When MoSi2-type AlAu$_2$ is calculated with HISS, the lowest ω$_{opt}$(Γ) (< 0 if imaginary) is 90.54 1/cm. We ran LDA (VWN) on Si7C in Pm and found that its N(E) within ~0.2 eV of E$_F$ is 0.083 states/eV per atom. When Li$_2$RuGa$_3$ in R$\bar{3}$m, rhombohedral is calculated with PBEsol+DMFT, the max. long-lived d moment (PM state) is 0.056 Bohr magnetons, the largest instantaneous d-shell moment m$_{inst}$ is 1.452 Bohr magnetons and the quasiparticle mass enhancement factor m*/m$_b$ is 1.056. When HfTiNbC$_3$ in I4mm, tetragonal is calculated with PBEsol, the C$_{33}$ is 605.8 GPa, the C$_{44}$ is 183.4 GPa, the direction-averaged Drude plasma frequency is 5.051 eV, the ħω_p,ab is 4.931 eV, the free-carrier plasma energy in the c direction is 5.284 eV and the direction-averaged resistivity scaling figure of merit (ρ$_{0λ}$) is 12.70 10⁻¹⁶ Ω m². When MgTi$_2$Pd$_3$ in P4/mmm, tetragonal is calculated with EAM (force field) (remark: doubtful: it relaxed to a cell whose proportions differ from the given one's by over 8%), the lowest ω$_{opt}$(Γ) (< 0 if imaginary) is 60.71 1/cm. We ran r2SCAN on CdZn$_5$S$_4$Se$_2$ in P3m1, trigonal (+3.38% shear strain between [11-20] and [1-100]) (remark: without LO-TO splitting) and found that its top zone-centre optical mode is 335 1/cm. We ran rev-vdW-DF2 on 3R-WSe2 in R3m (+0.5% biaxial strain in the (0001) plane) and found that its a-axis lattice constant is 3.318 angstrom, its cell length c is 19.58 angstrom, its density is 9.124 g/cm3, its average distance from each atom to its closest neighbor is 2.541 angstrom, its shortest Se nearest-neighbour distance is 2.541 angstrom and its longest center-to-vertex distance in the Se coordination polyhedron is 2.542 angstrom. In the lab, unstrained WSe2 (hexagonal, P63/mmc) shows a density of 9 g/cm³. We ran DD-RSH-CAM on CaSn$_2$Se$_3$ in P$\bar{3}$m1, trigonal and found that its calculated minimum direct energy gap is 0.639 eV. When Cu$_3$Au$_3$Ga$_2$ in Fmmm, orthorhombic is calculated with PET-OMAD-S (machine-learned potential), the Hill shear modulus is 24.57 GPa, the Young's modulus (Voigt–Reuss–Hill average) is 69.44 GPa, the highest Γ-point phonon frequency of the simulation cell is 196.6 1/cm, the VRH Poisson's ratio is 0.413, the v$_L$ (polycrystal) is 3.543 km s⁻¹ and the isotropic aggregate V$_S$ is 1.363 km s⁻¹. When delafossite LaCuO$_2$ in R$\bar{3}$m, rhombohedral (+1.2% biaxial strain in the (0001) plane) is calculated with PBEsol, the V/N is 18 Å³ per atom. When unstrained LaCuO2 (R-3m) is measured, the volume is 18.10 Å³/atom (diffraction). When LiCu$_3$ in Pm$\bar{3}$m, cubic (+3.6% shear strain between [110] and [001]) is calculated with PBEsol, the lowest ω$_{opt}$(Γ) (< 0 if imaginary) is 170.2 1/cm. When MgCdPt$_2$In$_2$ in P$\bar{4}$m2, tetragonal (+1% biaxial strain in the (001) plane) is calculated with r2SCAN (remark: doubtful), the elastic strain energy is 1.597 meV per atom. When Nb7Ir in I4/mmm is calculated with HSE06, the V/N is 17 Å³ per atom. When gallium vanadate in Cmcm, orthorhombic is calculated with PBEsol, the average electron effective mass is 2.89 m_0. We ran r2SCAN on Lu$_3$GeS$_2$ in P$\bar{3}$m1, trigonal and found that its V/N is 21 Å³ per atom. We ran optB86b-vdW+SOC on LuCo4Au in F-43m and found that its largest single-site spin moment (m$_{max}$) is 1.473 Bohr magnetons and its max. abs. orbital moment on a single atom is 0.101 Bohr magnetons. We ran PET-OMAD-S (machine-learned potential) on Ca$_2$Mg$_2$AsSe$_2$Cl in Imm2, orthorhombic and found that its isotropic aggregate V$_S$ is 2.869 km s⁻¹ and its Θ$_D$ (elastic) is 333.5 K. When Sr2Ca2Ru4SiGe3 in I4mm (+2.4% biaxial strain in the (001) plane) is calculated with PBEsol+DMFT, the calculated E$_{gap}$ is 0.0 eV. When barium orthogermanate in I4/mmm, tetragonal (+2% uniaxial strain along [001]) is calculated with PBEsol+D3, the V/N is 15 Å³ per atom. When rhombohedral perovskite LaCuO$_3$ is calculated with PBEsol+DMFT, the max. long-lived d moment (PM state) is 0.106 Bohr magnetons, the largest instantaneous d-shell moment m$_{inst}$ is 0.941 Bohr magnetons and the quasiparticle mass enhancement factor m*/m$_b$ is 1.319. We ran r2SCAN on Ta$_4$HfNb$_3$C$_4$ in P1, triclinic and found that its V/N is 14 Å³ per atom. We ran MACE-MPA-0 (machine-learned potential) on Ga$_3$AlN$_3$P in R3m, rhombohedral and found that its V/N is 13 Å³ per atom. When K$_2$GaH$_5$ in P4/mmm, tetragonal is calculated with r2SCAN, the static dielectric constant ε$_0$ is 23. When Ta$_2$VFe$_3$ in R$\bar{3}$m, rhombohedral is calculated with r2SCAN (remark: doubtful), the calculated E$_{gap}$ is 0.0 eV.